Calculated properties

| Compound | Symmetry | System | Method | Remark | Calculated lowest direct band-gap energy E_dir [eV] | measured |
|---|---|---|---|---|---|---|
| Hf2Zr2SnS10 | P-3m1 | +0.75% biaxial strain in the (0001) plane | r²SCAN+rVV10 | - | 1.692 | - |
| cubic perovskite LaAlO₃ | - | +3% strain along the [110] axis, no transverse cell relaxation | GW (G0W0 from PBE) | - | 4.631 | unstrained LaAlO3 (R-3c): band gap = 5.6 eV (single crystal, optical measurement) |
| CaCd2As2 | P-3m1 | +3% biaxial strain in the (0001) plane | WC | doubtful: the gap is so narrow that the bands may be crossed or inverted | 0.195 | - |
| C2/c clinoferrosilite (FeSiO₃) | - | ferromagnetic (001) planes stacked antiferromagnetically | revTPSS | - | 0.848 | - |
| YSc₂InN₄ | I-4m2 | - | GW (G0W0 from PBE) | - | 1.573 | - |
| InAlO₃ | R32 | - | PBE0 | - | 4.967 | - |
| Ba₃GeS₄ | Pm-3m | in the unit cell of Ba₃SnS₄ | B3LYP | - | 2.361 | - |
| GeS | - | two-dimensional structure, both in-plane lattice constants changed by +1.5% | PBE | - | 2.026 | - |
| SnGeSeTe | R3m | - | PBE | - | 0.432 | - |
| antifluorite Mg₂Ge | Fm-3m | - | HSE06 | - | 1.581 | smallest direct gap = 1.64 eV |
| AgAsO₃ | R3m | - | PBE0@PBE | - | 3.111 | - |
| Pb2LaTaO6 | Pmm2 | - | LAK | - | 2.414 | - |
| BaSrZr2O6 | Imm2 | -3% biaxial strain in the (010) plane | revPBE | - | 3.696 | - |
| Y3Si6N11 | P4bm | -1.5% biaxial strain in the (001) plane | r2SCAN | - | 3.513 | - |
| NaBiTiSnO₆ | R3 | -2% [11-20] uniaxial strain | PBEsol | - | 2.536 | - |
| SiGe | Cm | - | HSE06@PBE | - | 1.389 | - |
| Ba₂TiSnO₆ | P4/mmm | - | AM05 | - | 2.104 | - |
| ZnTe | P6₃mc | - | PBE | - | 1.079 | ZnTe (zincblende, F-43m): band gap = 2.3 eV |
| tetragonal WO₃ | P4/nmm | (100)-plane biaxial strain: -1.5% | PBE0@PBE | - | 2.823 | unstrained WO3 (P21/c): smallest direct gap = 3.5 eV (direct optical gap, photoelectrochemical) |
| CdZnSe₂ | Pmc2₁ | - | HSE06 | - | 1.460 | CdZnSe2 (alloy, F-43m): band gap = 2.1 eV (experimental value quoted from Adachi's 2009 compilation) |
| ScGe2SbS5 | P3m1 | -2% biaxial strain in the (0001) plane | rev-vdW-DF2 | - | 0.862 | - |
| YAl2N3 | P-3m1 | - | LDA | - | 1.240 | - |
| GeSi₄ | C2/m | +3% [010] uniaxial strain | SCAN | - | 1.100 | - |
| Sr₂ZrSnO₆ | C2/m | (001)-plane biaxial strain: -0.75% | HSE06@PBE | - | 5.659 | - |